First-principles data

According to LDA, Pb₃SnSe₃Te (No. 160) (-2% biaxial strain parallel to (0001)) has a calculated minimum direct energy gap of 0.269 eV.
According to MS2, ordered Sn₀.₂₅Si₀.₇₅ (No. 156) (-3% [0001] uniaxial strain) has an atomic volume of 22.9 Å^3/atom.
At the PBEsol level, Hf₆VMoSi₄ (No. 12) shows a GH of 61.60 GPa, a VRH Young's modulus of 163.0 GPa, a highest zone-center phonon frequency of the computed cell of 362.0 1/cm, a ΔE_mix vs. Cmmm Hf₃MoSi₂ and Cmmm Hf₃VSi₂ of 2.139 meV per atom, a Poisson's ratio (Voigt–Reuss–Hill average) of 0.323 and a longitudinal wave velocity of the polycrystalline aggregate of 4.655 km/s.
At the PBEsol level, ordered TiGa₀.₅Al₁.₅ (No. 65) shows a softest optical mode frequency at q = 0 (negative if unstable) of 162.4 1/cm, a λ of 0.211 and an electron mean free path at 300 K of 10.15 nm.
According to SOGGA, Hg2Zn2STe3 (Pm) has a heat of formation of -0.22 eV/atom.
According to r²SCAN, MgZn₂Se₃ (No. 164) (remark: doubtful: the gap is so narrow that the bands may be inverted) has an electron band mass of 0.20 m₀.
According to LDA, ordered Sn₀.₂₅Ge₀.₇₅O (No. 1) (+1.5% biaxial strain parallel to (001)) has a calculated minimum direct energy gap of 1.922 eV.
According to r²SCAN, LaTaO₄ (No. 88) (+3.6% biaxial strain parallel to (001)) has an atomic volume of 14.8 Å^3/atom. Experimentally, unstrained LaTaO4 (Cmc21) has a volume of 13.63 Å³/atom (diffraction).
According to PBEsol, TaAsS (No. 14) has a ρ of 8.948 g/cm3, an average nearest-neighbor distance of 2.507 Å, a lattice parameter a of 6.231 Å, a lattice parameter b of 6.475 Å, a unit-cell edge length c of 5.312 Å and a β angle of the conventional unit cell of 94.33 degrees.
At the PBEsol level, Zn3WN4 (I-42m) shows a C33 of 217.3 GPa, a C44 of 81.54 GPa, a Poisson's ratio (Voigt–Reuss–Hill average) of 0.326, a longitudinal wave velocity of the polycrystalline aggregate of 5.723 km/s, a transverse sound velocity vt of the polycrystalline aggregate of 2.910 km/s and an elastic Debye temperature θD of 424.2 K.
At the PBEsol level, h-ScN (No. 194) (remark: doubtful) shows a static dielectric constant ε0 of 33.0. As measured, ScN (Fm-3m) has a static permittivity of 29.5 (film, spectroscopic ellipsometry).
According to r²SCAN+D3(BJ)-ATM, SiSO (I212121) (remark: doubtful: the cell and its end members may not have kept one structure) has a ΔE_mix vs. I-42d SiS₂ and I-42d SiO₂ of 97.47 meV per atom.
At the LDA level, Sr2CuGa (R3m) shows a density of electronic states g(E) within roughly 0.2 eV on either side of the Fermi level of 0.880 states/eV per atom.
At the SevenNet-l3i5+D3(BJ) (machine-learned potential) level, AgZn2AlO4 (I-42m) shows a C44 of 32.61 GPa, a highest zone-center phonon frequency of the computed cell of 712.7 1/cm, a Poisson's ratio (Voigt–Reuss–Hill average) of 0.396, a longitudinal wave velocity of the polycrystalline aggregate of 5.361 km/s, a transverse sound velocity vt of the polycrystalline aggregate of 2.221 km/s and an elastic Debye temperature θD of 323.7 K.
At the DD-r²SCANH+SOC level, SrHfO₃ (No. 63) (+3% biaxial (001) strain at constant perpendicular cell length) shows a calculated minimum direct energy gap of 5.868 eV. Measurements on SrHfO3 (Pnma) find a band gap of 6.1 eV (film, spectroscopic ellipsometry).
According to r²SCAN, AgGaI₄ (No. 82) has a calculated band gap of 2.80 eV.
At the PBEsol level, In₆TeS₁₂ (No. 148) shows a heat of formation of -0.33 eV/atom.
According to MS2, KNa₃C₄N₄ (No. 42) (remark: doubtful: it includes the strain energy of another functional's geometry) has a heat of formation of -0.23 eV/atom.
At the evGW0@r²SCAN level, Ga₂S₃ (No. 60) shows a calculated minimum direct energy gap of 1.929 eV. Experimentally, Ga2S3 (monoclinic, Cc) has a band gap of 3.05 eV (single crystal, 300 K, thermoreflectance).
At the PBEsol level, K3InCl6 (R-3) shows a B0 of 17 GPa.
According to rVV10, GeSnS₂Te₂ (No. 156) (remark: without LO-TO splitting) has a highest-frequency Γ mode without LO–TO splitting of 294 1/cm.
According to HSE06+D3, TiAs₂O₆F₂ (No. 147) (at the lattice parameters of TiP₂O₆F₂) has a calculated minimum direct energy gap of 5.217 eV.
According to r²SCAN+D3(BJ), WPtMo₂S₈ (No. 187) has a heat of formation of -0.72 eV/atom.
At the PBEsol level, Mg₂TiSe₄ (No. 227) (pressurized to 1.5 GPa) shows an atomic volume of 22.6 Å^3/atom.